| compound | symmetry | system | functional | remark | result | expt. |
|---|---|---|---|---|---|---|
| Ba3ScTi2O9 | P-3m1 | - | DFT-HSE06 | - | highest spin magnetic moment among all atomic sites 0.215 μB | - |
| AlCr3Zn2Se8 | R-3m, No. 166 | - | HSE12 | - | highest spin magnetic moment among all atomic sites 3.159 μB | - |
| α-PbCl2-type MnF2 | - | (001) surface, 3.4 Å slab | vdW-DF2 | not the ground state | highest spin magnetic moment among all atomic sites 4.556 μB | - |
| TaSmNaKO5 | P4/nmm, No. 129 | - | r2SCAN+SOC | - | highest spin magnetic moment among all atomic sites 4.797 μB; maximum absolute local orbital moment 0.326 μB | - |
| infinite-layer NiLaO2 | - | - | HSE03 | - | highest spin magnetic moment among all atomic sites 1.030 μB | - |
| Mn2PbI6 | C2/m, No. 12 | - | BEEF-vdW | - | highest spin magnetic moment among all atomic sites 4.400 μB | - |
| ReRb2Cl6 | Fm-3m, No. 225 | (111) surface, 11.5 Å slab | r2SCAN+D3(BJ) | not the ground state | highest spin magnetic moment among all atomic sites 2.050 μB | - |
| NbTe2 | - | Fe substituting for Nb in a sheet, 1 in 12 | HISS | - | highest spin magnetic moment among all atomic sites 3.024 μB | - |
| double perovskite PtCoLa2O6 | - | - | PBEsol+SOC | - | highest spin magnetic moment among all atomic sites 2.380 μB; maximum absolute local orbital moment 0.079 μB | ordered moment 2.8 μB (monoclinic double perovskite, for Co, 12 K, neutron powder diffraction) |
| CuRuO4 | Pnc2, No. 30 | Ti dopant on a Ru site (Ti_Ru), 1 out of 4 | DFT-r2SCAN | doubtful | highest spin magnetic moment among all atomic sites 1.140 μB | - |
| Na2CdMnCl6 | R3 | - | DFT-r2SCAN | - | highest spin magnetic moment among all atomic sites 4.532 μB | - |
| tetragonal SrTiO3 | I4/mcm | Rh substituting for Ti, 1 in 8 | DFT-r2SCAN | - | highest spin magnetic moment among all atomic sites 0.608 μB | - |